Calculated properties

PBE run on (100)-oriented Fe3PtNi2 surface (Cmmm), film thickness 3.7 Å finished: mean NN distance = 2.444 Å, slab thickness between the outermost nuclei = 2.166 Å, shortest interatomic contact = 2.393 Å
HSE06@PBE run on LiCaN (Pnma), (010) surface, 5.4 Å film finished: valence band maximum below the vacuum level = 4.0 eV
LDA run on graphite (C) (P6_3/mmc), isolated sheet, 2-layer slab finished: work function Φ = 4.5 eV; vs experiment: C (monolayer graphene, P63/mmc): work function = 4.62 eV (monolayer, photoemission low kinetic energy cutoff)
PET-MAD-S 1.6 (machine-learned potential) run on (010)-oriented InGaAlN3 surface (Cm), film thickness 4.9 Å finished: γ_surf = 1.9 J/m2
r2SCAN run on YScInN3 (I4mm), (110) surface, 7.0 Å film finished: γ_surf = 1.0 J/m2
PBEsol run on wurtzite GaN (P63mc), (10-10) surface, 5.5 Å film finished: EA = 3.9 eV; vs experiment: electron affinity = 4.06 eV ((10-10) face, scanning tunnelling spectroscopy in vacuum)
MACE-MPA-0 (machine-learned potential) run on (100)-oriented NbNi3 surface (Pmmn), film thickness 6.4 Å finished: γ_surf = 2.2 J/m2
LDA run on Ge3Si2C (P3m1), neutral C on the Si site (site 1 of 2), calculated in a cell of 24 atoms finished: electronic DOS in a window of about ±0.4 eV centered on the Fermi energy = 0.130 states/eV per atom
PBE+D3 run on (100)-oriented ordered Sn0.5Si0.5O2 surface (C2), film thickness 5.0 Å finished: work function Φ = 7.1 eV
PBEsol run on CuNi3Zn4 (I4/mmm), ε_biaxial = +1.6%, strain plane (001) (remark: doubtful) finished: c-axis length = 6.583 Å
PBEsol run on (100)-oriented PtPdSi2 surface (Pmn2_1), film thickness 5.3 Å finished: mean NN distance = 2.383 Å, slab thickness between the outermost nuclei = 3.402 Å, shortest interatomic contact = 2.364 Å
r2SCAN run on vacancy-ordered double perovskite Cs2PdI6, neutral Pd monovacancy, calculated in a cell of 36 atoms (remark: doubtful: the moment doesn't fit the electron count, so bands are partly filled on this k-mesh) finished: total magnetic moment per cell = 2.497 μB, maximum site-projected spin moment = 0.191 μB
PBEsol run on ordered Si0.5Sn0.25Ge0.25 (P-4m2) finished: V/N = 24 Å³ per atom
r2SCAN run on SrCaTi2O6 (I-42m), substitutional Pb impurity at the Sr site, sublattice concentration 1/4 finished: a-axis lattice constant = 5.448 Å, c-axis length = 7.850 Å, mean dopant-site bond length (CN = 12) = 2.772 Å, relative change in volume per atom = 0.321 %
PBE run on (10-10)-oriented AgAl surface (P-3m1), film thickness 10.3 Å (remark: doubtful) finished: electronic DOS in a window of about ±0.2 eV centered on the Fermi energy = 0.394 states/eV per atom
PBEsol run on In2NP (R3m), substitutional S impurity at the N site, sublattice concentration 1/7 finished: ΔE_sub = -1.9 eV